Simulation summary

Cd3Zn2Te5 (R3m, #160)
functional: HSE06
calculated VBM–CBM gap: 1.6 eV
experiment: Zn0.40Cd0.60Te (alloy, F-43m): band gap = 1.84 eV (film, 4.5 K, exciton photoluminescence plus binding energy)

In2Ga3P5 (R3m, #160)
functional: PET-OMAD-S (machine-learned potential)
stiffness matrix element C44: 31.60 GPa
Poisson's ratio (Hill): 0.281
empirically predicted hardness HV: 5.508 GPa
aggregate compressional wave velocity VP: 5.198 km/s
S-wave velocity of the polycrystalline material: 2.866 km/s
elastic Debye temperature θD: 338.3 K

InAl3Sb4 (I-42m, #121), +2% (100) biaxial strain, out-of-plane dimension fixed
functional: r2SCAN
remark: doubtful
εs: 13

CsBeCl3 (Cmc2_1, #36)
functional: r2SCAN
conduction-band effective mass: 0.44 m_0

NaKTe (F-43m, #216)
functional: LDA+SOC
conduction-band effective mass: 0.24 m_0

Cd3Hg2SeTe4 (R3m, #160), ε_biax = -0.8% in the (10-10) plane
functional: PBEsol
V/N: 33 Å³/atom

CaAgSI (R-3m, #166)
functional: HSE06+D3
lowest optical phonon frequency at Γ (imaginary shown as negative): 32.67 1/cm

Ta2Si (I4/mcm, #140), ε_biax = +1.2% in the (110) plane
functional: OFR2
V/N: 16 Å³/atom

N2O (Pnma, #62)
functional: evGW0@PBEsol
calculated direct gap Eg,dir: 11.39 eV

HfZrSe2Te2 (Cm, #8), ε_biax = -3% in the (100) plane
functional: r2SCAN+D3(BJ)-ATM
density of states within about 0.2 eV of the Fermi energy: 0.200 states/eV per atom
E_strained − E_unstrained: 17.38 meV per atom
mean in-plane normal stress in the tension-positive convention: -3.434 GPa

CuGaAl (F-43m, #216)
functional: HSE06
bulk elastic modulus: 92 GPa

Cd3HgTl4Cl4 (I-42m, #121), +2.4% (001) biaxial strain, out-of-plane dimension fixed
functional: HSE06
remark: doubtful
density of states within about 0.4 eV of the Fermi energy: 0.084 states/eV per atom